{"compound": "LiGaSeS", "space_group": "I2₁2₁2₁", "method": "HSE", "V/N [Å³/atom]": 21.6}
{"compound": "K2RhO2F", "space_group": "P-3m1", "method": "r²SCAN", "V/N [Å³/atom]": 13.9}
{"compound": "CoRhFeGa", "space_group": "Pmmm", "method": "r2SCAN+rVV10", "V/N [Å³/atom]": 12.5}
{"compound": "Nb4B2SnTe", "space_group": "P-6m2", "method": "r²SCAN", "V/N [Å³/atom]": 16.7}
{"compound": "Ge₃Si₇", "space_group": "R3m", "method": "MACE-MPA-0 (machine-learned potential)", "V/N [Å³/atom]": 21.2}
{"compound": "LuSc₃Ti₂Co₆", "space_group": "Cm", "method": "r²SCAN", "remark": "doubtful", "V/N [Å³/atom]": 15.0}
{"compound": "CaO₂", "space_group": "Cmcm", "method": "HSE", "V/N [Å³/atom]": 14.3}
{"compound": "WP", "space_group": "P6̄m2", "method": "r2SCAN-L", "V/N [Å³/atom]": 14.6, "experiment": "WP (Pnma): volume = 14.39 Å³/atom (diffraction)"}
{"compound": "In₂Te₅", "space_group": "C2/m", "system": "+2.25% uniaxial strain along [010]", "method": "HSE06+D3(BJ)", "V/N [Å³/atom]": 32.0, "experiment": "unstrained In2Te5 (C2/c): volume = 35.19 Å³/atom (diffraction)"}
{"compound": "tetragonal BaWO₄", "method": "r²SCAN", "V/N [Å³/atom]": 16.8}
{"compound": "Cu₅In", "space_group": "P6̄m2", "method": "GGA-PBEsol", "V/N [Å³/atom]": 13.3}
{"compound": "Ca₈CoPt", "space_group": "Fm3̄m", "method": "r2SCAN-L", "V/N [Å³/atom]": 34.5}
{"compound": "MgZnSe₂", "space_group": "I4̄2d", "method": "PET-OMAD-S (machine-learned potential)", "V/N [Å³/atom]": 24.2}
{"compound": "MgPt6Zn", "space_group": "Fm-3m", "method": "HSE", "V/N [Å³/atom]": 14.9}
{"compound": "ZnMoO₄", "space_group": "C2/c", "method": "DFT-LDA", "V/N [Å³/atom]": 10.8, "experiment": "ZnMoO4 (P-1): volume = 14.27 Å³/atom (diffraction)"}
{"compound": "K₂LiYI₆", "space_group": "Fm3̄m", "method": "r²SCAN", "V/N [Å³/atom]": 42.1}